First-principles data

[PET-OMat-S (machine-learned potential)] Fe6Co6PtNi (P4mm): average volume per atom = 11.7 Å^3/atom
[DFT-PBE] SiGe (Imm2), -1% biaxial strain in the (001) plane: energy relative to the unstrained structure = 2.109 meV atom⁻¹, mean in-plane stress σ_∥ (positive = tensile) = -1.446 GPa
[GFN1-xTB (tight binding)] Si3Ge2Sn (P3m1), -1% uniaxial strain along [0001]: average volume per atom = 24.0 Å^3/atom
[r2SCAN+rVV10] Sc5In2N7 (C2/m) (remark: doubtful: it includes the strain energy of another functional's geometry): enthalpy of formation = -1.62 eV/atom
[DFT-PBEsol] cadmium diarsenide (CdAs2) (I4_122), +2% biaxial strain in the (001) plane, other dimensions held: energy relative to the unstrained structure = 4.721 meV atom⁻¹, mean in-plane stress σ_∥ (positive = tensile) = 1.638 GPa
[HSEsol] AlBN2 (P-6m2): calculated bandgap = 3.62 eV
[DFT-PBE] hafnium titanate (HfTiO4) (I-4m2), +1.5% biaxial strain in the (001) plane: calculated bandgap = 2.10 eV; vs expt.: HfTiO4 (orthorhombic, Pbcn): optical gap 3.42 eV (film, annealed, indirect allowed transition, XPS Hf:Ti 0.38:0.62, optical absorption)
[PET-MAD-S 1.6 (machine-learned potential)] cadmium silicon arsenide (CdSiAs2) (P3m1): average volume per atom = 24.9 Å^3/atom
[SevenNet-l3i5 (machine-learned potential)] KLaHf2O6 (Amm2): average volume per atom = 14.1 Å^3/atom
[DFT-PBEsol] Y4Sc3InN8 (P2/m), -1% uniaxial strain along [001]: average volume per atom = 12.8 Å^3/atom
[DFT-PBEsol] La2Co3 (Cmce): lattice constant a = 4.692 Å, lattice constant b = 10.13 Å, unit cell dimension c = 7.655 Å, ρ_calc = 8.298 g cm⁻³, mean distance to the closest neighbouring atom = 2.576 Å, shortest La–X distance (X in the first shell) = 2.885 Å; vs expt.: a = 4.853, b = 10.35, c = 7.801 Å (on the paper's own axes)
[PET-OMat-S (machine-learned potential)] SiSn (R-3m), +1% biaxial strain in the (11-20) plane (remark: without LO-TO splitting): ω_max(Γ) = 424 1/cm
[PBE+U] EuRh2Zn10 (Cmcm): enthalpy of formation = -0.27 eV/atom
[DFT-r2SCAN] bcc indium: average volume per atom = 26.4 Å^3/atom; vs expt.: In (I4/mmm): volume 26.14 Å³/atom (diffraction)
[DFT-PBEsol] GeSn2N4 (P2_1/m): lattice constant a = 8.518 Å, lattice constant b = 3.308 Å, unit cell dimension c = 8.606 Å, ρ_calc = 5.733 g cm⁻³, mean distance to the closest neighbouring atom = 1.922 Å, β (conventional cell) = 119.0 degrees
[PET-MAD-S 1.6 (machine-learned potential)] MgZnF4 (Cmmm), -0.8% uniaxial strain along [010]: lowest optical-branch frequency at the BZ center (negative for an imaginary mode) = 76.38 1/cm
[GW (G₀W₀@PBEsol)] CSi3O8 (Cmmm): calculated bandgap = 3.97 eV
[DFT-r2SCAN] KMn3F7 (Imma): maximum local spin moment = 4.620 Bohr magnetons
[DFT-r2SCAN] VTaNbC3 (C2/m), C2/m order with 67% unlike pairs: mean density of states in a window of roughly ±0.4 eV centred on E_F = 0.377 states/eV per atom
[SevenNet-l3i5 (machine-learned potential)] Hf3N4 (I-43d): average volume per atom = 15.7 Å^3/atom
[WC] PtNiSi (P6_3/mmc), at 2.5 GPa: DOS(E_F) = 0.527 states/eV per atom
[DFT-PBE] TaPBr, atomically thin sheet (remark: doubtful): work function Φ = 3.94 eV
[DFT (LDA)] Sb4As3I3 (C2/m), -1% biaxial strain in the (001) plane: calculated bandgap = 0.00 eV
[DFT-PBE] CuGa2SiN4 (P-6m2): calculated bandgap = 0.00 eV
[PBE+D3(BJ)] HgPCl (R3m): enthalpy of formation = -0.12 eV/atom
[DFT-PBE] Zr3Ta2Si3 (P63/mcm): mean density of states in a window of roughly ±0.4 eV centred on E_F = 0.560 states/eV per atom
[MACE-MPA-0 (machine-learned potential)] Zn8S7Se (P3m1), +1.5% biaxial strain in the (0001) plane, other dimensions held: energy relative to the unstrained structure = 4.584 meV atom⁻¹, mean in-plane stress σ_∥ (positive = tensile) = 2.281 GPa
[DFT-PBE] TmCoGe (Pnma): enthalpy of formation = -0.68 eV/atom
[DFT-PBE] MnFeCo3Pd3 (P4mm), +0.8% biaxial strain in the (001) plane: total magnetic moment per atom = 1.61 μB per atom
[DFT-PBEsol] LaPb3 (Pm-3m), on the lattice of LaSn3: mean distance to the closest neighbouring atom = 3.342 Å, average of the 12 shortest interatomic distances from the Pb site = 3.342 Å
[optB88-vdW] PtNiAl2 (P4/mmm): average volume per atom = 13.4 Å^3/atom
[DFT (LDA)] KF (Fm-3m): polycrystalline P-wave velocity = 5.101 km/s, aggregate shear-wave velocity V_S = 2.752 km/s, elastic Debye temperature θ_D = 355.1 K; vs expt.: longitudinal speed of sound 4.63 km/s (NaCl structure, polycrystal, derived from elastic constants and density, VRH average), transverse speed of sound 2.55 km/s (rock salt, polycrystal), Debye temperature 336 K (from elastic constants at 4.2 K)